Within DFT-PBEsol, Ca4Au4Si3Ge (R3) is found to have an average volume per atom of 22.3 Å³/atom.

Within DFT-PBEsol, Ti2Rh (I4/mmm) (at 10 GPa) is found to have an average volume per atom of 14.2 Å³/atom.

Within DFT-PBEsol, Mg4PdHg2 (R-3m) is found to have an average volume per atom of 20.0 Å³/atom.

TiNbGa2As2 (P4mm) was studied in DFT-PBEsol, where its average volume per atom equals 16.5 Å³/atom.

Within r2SCAN+rVV10, Mn2MoS4Se2 (P3m1) (remark: doubtful) is found to have an average volume per atom of 19.6 Å³/atom.

Within MACE-MPA-0 (machine-learned potential), InGa4N5 (Cm) is found to have an average volume per atom of 12.4 Å³/atom.

ScTiFe2 (P4/mmm) was studied in PET-OMat-S (machine-learned potential), where its average volume per atom equals 14.0 Å³/atom.

TiNi5Cu2 (I4/mmm) (-0.8% biaxial strain in the (001) plane) was studied in DFT-HSE06, where its average volume per atom equals 11.2 Å³/atom.

MnFeNi4Ga2 (P4/mmm) (+2% uniaxial strain along [001]) was studied in DFT-HSE06 (remark: doubtful: it relaxed to a cell whose proportions differ from the given one's by over 8%), where its average volume per atom equals 12.2 Å³/atom.

TiIr2Al (Fm-3m) was studied in rVV10, where its average volume per atom equals 14.8 Å³/atom.

SnNi3 (I4/mmm) was studied in DFT-r2SCAN, where its average volume per atom equals 12.6 Å³/atom. Experiment gives SnNi3 (Fm-3m) a volume of 13.37 Å³/atom (diffraction).

Within DFT-PBEsol, YWAs3 (P21/m) (-1% biaxial strain in the (001) plane) is found to have an average volume per atom of 29.0 Å³/atom.

Within DFT-PBEsol, Ru2NiCuAl2 (P4mm) is found to have an average volume per atom of 12.5 Å³/atom.

ScInTa2O8 (P2) was studied in SevenNet-l3i5 (machine-learned potential), where its average volume per atom equals 12.3 Å³/atom.

C2H9N4O4As (Cc) (at 0.5 GPa) was studied in r2SCAN+D3(BJ)-ATM, where its average volume per atom equals 8.9 Å³/atom.

Mo3Si4C7 (R3m) (at 2.5 GPa) was studied in DFT-r2SCAN, where its average volume per atom equals 11.2 Å³/atom.

Within PET-OMat-S (machine-learned potential), HfNbCGe (P-3m1) is found to have an average volume per atom of 15.2 Å³/atom.

Within PET-OMat-S (machine-learned potential), SrCoPdO6 (P-31m) (+2% uniaxial strain along [0001]) is found to have an average volume per atom of 13.5 Å³/atom.

rhombohedral BiAlO3 (+1% biaxial strain in the (10-10) plane) was studied in DFT-PBEsol, where its average volume per atom equals 11.1 Å³/atom.

Within DFT-PBEsol, Ag2HgSnTe4 (Amm2) is found to have an average volume per atom of 33.0 Å³/atom.

Within WC, Na2InAlSe4 (I-4) is found to have an average volume per atom of 28.0 Å³/atom.

Zn5Al2 (I4/mmm) (at 2.5 GPa) was studied in SevenNet-l3i5 (machine-learned potential), where its average volume per atom equals 15.5 Å³/atom.

Within rVV10, HfNbS4 (P-3m1) (+1.6% uniaxial strain along [1-100]) is found to have an average volume per atom of 21.5 Å³/atom.

Within MS0, TaTi5 (P6/mmm) is found to have an average volume per atom of 17.1 Å³/atom.

Within r2SCAN+D3(BJ), C10Br8N2 (P21/c) (at 3 GPa) is found to have an average volume per atom of 17.6 Å³/atom.

metacinnabar (HgS) (+3.6% uniaxial strain along [110]) was studied in Stillinger-Weber (force field), where its average volume per atom equals 25.4 Å³/atom. When unstrained HgS (F-43m) is measured, the volume is 25.05 Å³/atom (diffraction).

KBiSTe (P21/m) was studied in DFT-HSE06, where its average volume per atom equals 32.0 Å³/atom.

Within DFT-PBEsol, Cu4S3 (I41/amd) is found to have an average volume per atom of 18.6 Å³/atom.

Within DFT-PBEsol, InSb (Cmcm) (+1% biaxial strain in the (010) plane) is found to have an average volume per atom of 27.5 Å³/atom. Experimentally, unstrained InSb (F-43m) has a volume of 33.98 Å³/atom (diffraction).

Within DFT-r2SCAN, KLi2Pb2Cl8 (P-1) is found to have an average volume per atom of 29.3 Å³/atom.

Within rev-vdW-DF2, TeOI2 (Pmmn) is found to have an average volume per atom of 32.5 Å³/atom.

Y6Sb5S (C2/m) was studied in DFT-r2SCAN, where its average volume per atom equals 28.5 Å³/atom.